compound & space group & case & measured & method & result \\
\hline
cubic ZnAg$_6$Gd & Fm$\bar{3}$m & - & - & r²SCAN & maximum magnetic moment on an individual atom 7.13 Bohr magnetons; μ_0M_s 0.00 T; absolute DOS spin polarization at E$_F$ 0.0 %; energy advantage of parallel spin alignment over the best alternative arrangement -12 meV per magnetic atom \\
orthorhombic Pb$_2$NiY & Cmcm & - & - & r²SCAN & volume per atom 23 Å³ per atom \\
B3 MgTe & - & - & MgTe (P63mc): volume 33.00 Å³/atom (diffraction) & PBE & volume per atom 34 Å³ per atom \\
tetragonal CrSrF$_4$ & I4/mcm & - & CrSrF4 (I-4c2): density 4.07 g/cm³ (X-ray density, X-ray diffraction) & r²SCAN & ρ 4.07 g cm⁻³; energy relative to competing phases 14 meV per atom; cohesive energy 4.97 eV atom⁻¹ \\
tetragonal CoTa$_2$ & I4/mcm & - & volume 15.49 Å³/atom (diffraction) & PBE & volume per atom 16 Å³ per atom \\
rhombohedral SnTi$_5$C$_3$S & R3m & - & - & r²SCAN & magnetic moment per atom 0.0 μB/atom \\
CsHgF3 & P63/mmc & no spin & CsHgF3 (Pm-3m): volume 19.09 Å³/atom (diffraction) & r²SCAN & volume per atom 20 Å³ per atom \\
cubic MgPo & F$\bar{4}$3m & temperature: 300, mass of: Mg, mass: 112.4 & - & Boltzmann equation in r²SCAN, with Mg's mass set to 112.4 & relative coherence contribution to the lattice thermal conductivity at 300 K (BTE, r2SCAN, one element's mass changed) 1 %; r2SCAN BTE 4ph share of heat-carrying phonon scattering at T = 300 K with mass substitution on one element 32 %; Λ$_{50}$ at 300 K (phonon BTE, r2SCAN, mass of one element changed) 232.8 nm; lattice thermal conductivity along the a axis at 300 K from the Boltzmann transport equation in r2SCAN with the atomic mass of one element changed 7.59 W/(m K); κ$_L$ along b at 300 K (r2SCAN, phonon BTE, modified mass for one element) 7.59 W/(m K); phonon thermal conductivity in the c direction at 300 K from the BTE with r2SCAN force constants and one element assigned a different mass 7.59 W/(m K) \\